| Crystal | Space group | System | Theory | Remark | ΔEf [eV per atom] | experiment |
|---|---|---|---|---|---|---|
| B2V | R-3m, no. 166 | - | SCAN | doubtful: it includes the strain energy of another functional's geometry | -0.65 | B2V (P6/mmm): formation enthalpy = -212.1 kJ/mol (298 K, solute-solvent drop calorimetry) |
| Hf2ScN | R3m | - | vdW-DF2 | - | -0.81 | - |
| PbPt6Ta | Cmmm, no. 65 | Cmmm site ordering | HSE | doubtful: it includes the strain energy of another functional's geometry | -0.49 | - |
| Mo4IrRhCo2 | P4/mmm | - | HSE | - | 0.09 | - |
| NbU2 | I4/mmm, no. 139 | - | GGA-PBEsol | - | 0.15 | - |
| ordered ZnS0.5Se0.5 | Pm, no. 6 | - | GGA-PBEsol | - | -0.73 | - |
| Cd3ZnSe4 | C2/m | - | PET-OMAD-S (machine-learned potential) | - | -0.45 | - |
| C2HfTi2 | P3m1, no. 156 | - | WC | doubtful: it includes the strain energy of another functional's geometry | -0.73 | - |
| CoF6Sr | R-3m, no. 166 | - | r²SCAN | - | -2.77 | - |
| Ag2MgO2Se2Sr2 | I4/mmm, no. 139 | - | r²SCAN | - | -1.87 | - |
| AlBHgO6Sn | R3, no. 146 | - | r²SCAN | doubtful: it includes the strain energy of another functional's geometry | -1.92 | - |
| BiC2Pb3Y8 | Amm2, no. 38 | - | r²SCAN | - | -0.83 | - |
| Ni3Cu6Sn2Bi | P3m1 | - | HSE | - | 0.01 | - |
| HfMoSe4 | P-3m1, no. 164 | - | optB88-vdW | - | -0.86 | - |
| kesterite Cu2HgSe4Sn | - | - | PET-MAD-S 1.6 (machine-learned potential) | - | -0.33 | - |
| Pt5Ni4Ag | P4/mmm | - | PET-OMat-S (machine-learned potential) | - | -0.07 | - |
| BTaW | P4/mbm, no. 127 | - | LDA | - | -0.46 | - |
| K2CdSiTe4 | Fmm2 | - | AM05 | doubtful: it includes the strain energy of another functional's geometry | -0.55 | - |
| Ti4SnC2Se | P-6m2 | - | TM | - | -1.03 | - |
| BaO3Zn2 | Immm, no. 71 | - | vdW-DF-cx | - | -2.05 | - |
| NbIr2 | Cmcm | - | LDA | doubtful: it includes the strain energy of another functional's geometry | -0.48 | - |
| 87R-CSi | R3m, no. 160 | - | revTPSS | doubtful: it includes the strain energy of another functional's geometry | -0.37 | CSi (β, F-43m): formation enthalpy = -65 kJ/mol (298.15 K) |
| Cu3Mo3Rh2 | R32, no. 155 | - | SCAN | doubtful: it includes the strain energy of another functional's geometry | 0.16 | - |
| F2Xe | I4/mmm, no. 139 | - | rVV10 | - | -0.69 | formation enthalpy = -163 kJ/mol (solid, 298 K) |
| CoN5Zr4 | I4/m, no. 87 | - | r²SCAN | not the ground state | -1.58 | - |
| BaBr6Ni | R-3m, no. 166 | - | WC | doubtful: it includes the strain energy of another functional's geometry | -1.07 | - |
| Au4Hg3 | Immm, no. 71 | - | HSE | doubtful: it relaxed to a cell whose proportions differ from the given one's by over 8% | 0.04 | - |
| Al2NaO6Ta | R-3, no. 148 | - | HSE | - | -2.82 | - |
| Ni2Ge | P4/nmm | - | PET-OMat-S (machine-learned potential) | - | -0.27 | Ni2Ge (Pnma): formation enthalpy = -111 kJ/mol, or -0.383 eV/atom |
| CuNi4Sc | F-43m, no. 216 | - | RPA@r2SCAN | doubtful: it includes the strain energy of another functional's geometry | -0.29 | - |
| Co2Mo3Pt2Ta | Fmm2, no. 42 | - | r²SCAN | - | -0.16 | - |
| C4Br6 | C2/m | - | PBEsol+D3(BJ) | doubtful: it includes the strain energy of another functional's geometry | 0.26 | - |